Computed values

We ran r2SCAN meta-GGA on tetragonal Al3Au4Mg (I4/mmm) and found that its interband part of Im ε(ω) at a photon energy of 0.5 eV is 64, its interband part of Im ε(ω) at a photon energy of 0.75 eV is 50, its interband part of Im ε(ω) at a photon energy of 1 eV is 49, its interband part of Im ε(ω) at a photon energy of 1.25 eV is 45, its interband part of Im ε(ω) at a photon energy of 1.5 eV is 37 and its interband part of Im ε(ω) at a photon energy of 2 eV is 20.
When cubic FeMgPtRh (F-43m) is calculated with r2SCAN meta-GGA, the μ0M is 0.90 T and the spin polarization at the Fermi level is -69 %.
We ran r2SCAN meta-GGA on tetragonal Ir2Nb5V (P-4m2) and found that its average volume per atom is 16.5 Å^3/atom.
We ran r2SCAN meta-GGA on Mn6Ge2P (P-62m) and found that its modulus of rigidity (G) is 82.6 GPa, its Young modulus is 209 GPa, its negative ratio of transverse to axial strain is 0.26, its ρ_calc is 7.00 g cm⁻³, its hydrostatic bulk modulus is 145 GPa and its universal anisotropy factor AU is 0.34.
When trigonal BeS2Zn (P3m1) is calculated with r2SCAN meta-GGA, the basal-plane hole effective mass is 0.85 m_e and the effective hole mass along the crystallographic c axis is 1.9 m_e.
We ran r2SCAN+rVV10 on C13H8ClCuN5O (P21/m) and found that its pressure derivative of the band gap is -9.1 meV/GPa, its calculated volume deformation potential of the band gap aV is 0.15 eV, its calculated volume deformation potential of the minimum direct band gap is 0.02 eV and its hydrostatic bulk modulus is 16.9 GPa.
When orthorhombic NbB (niobium monoboride) (Pnma) is calculated with r2SCAN meta-GGA, the unscreened intraband plasma energy is 4.19 eV, the lowest unscreened intraband plasma energy over electric-field directions is 3.77 eV, the energy of the lowest-lying plasmon is 22.93 eV, the solar absorptance of an opaque sample is 44 %, the daylight transmittance of a 10 nm film is 22 % and the spectral extent of optical hyperbolicity is 0.00 eV.
We ran r2SCAN shifted to the HSE06 gap on cubic AsF6KRb2 (Fm-3m) and found that its absorption threshold for vertical transitions at α = 10 μm⁻¹ is 5.97 eV, its linear absorption coefficient (direct transitions, 589 nm) is 0.00 per μm and its ideal solar cell efficiency for a 0.5 μm thick absorber with direct absorption only is 0.0 %.
We ran r2SCAN meta-GGA on V3Ni4P4 (Pm) and found that its modulus of rigidity (G) is 98.2 GPa, its Young modulus is 250 GPa, its negative ratio of transverse to axial strain is 0.27, its ρ_calc is 6.25 g cm⁻³, its hydrostatic bulk modulus is 182 GPa and its universal anisotropy factor AU is 0.20.
We ran r2SCAN meta-GGA on monoclinic Ca2PdSi (P2_1/m) and found that its elastic modulus c46 is 0.3 GPa.
When rhombohedral CaCo2Ga (R-3m) is calculated with r2SCAN meta-GGA, the formation energy from the elements is -0.17 eV atom⁻¹.
When monoclinic IrSn2Sr2 (C2/m) is calculated with r2SCAN meta-GGA, the elastic modulus c46 is 5.9 GPa.
When monoclinic F6Fr3Np (C2/m) is calculated with r2SCAN meta-GGA, the m*_DOS (electrons) is 0.27 m_e, the effective density of states in the conduction band at 300 K is 3.6e+18 cm⁻³, the separation between the lowest conduction band and the next one of the same spin is 1.12 eV, the energy separation to the opposite-spin conduction band minimum is 0.07 eV, the density of states effective mass of holes is 20 m_e and the effective density of states in the valence band at 300 K is 2.3e+21 cm⁻³.
We ran r2SCAN meta-GGA on tetragonal Au4CaYZn2 (P4/mmm) and found that its small-sphere absorption in water over the 400–700 nm range is 36 μm²/μm³ and its small-sphere absorption in water over the 700–1350 nm range is 2.0 μm²/μm³.
In experiments on C9H10N2S2 (P-1), the volume is 11.34 Å³/atom (295 K, diffraction). When C9H10N2S2 (P-1) is calculated with r2SCAN+rVV10, the average volume per atom is 10.6 Å^3/atom.
We ran r2SCAN meta-GGA on orthorhombic Ag3GeSr4 (Pmm2) and found that its net spin moment is 0.04 Bohr magnetons per atom.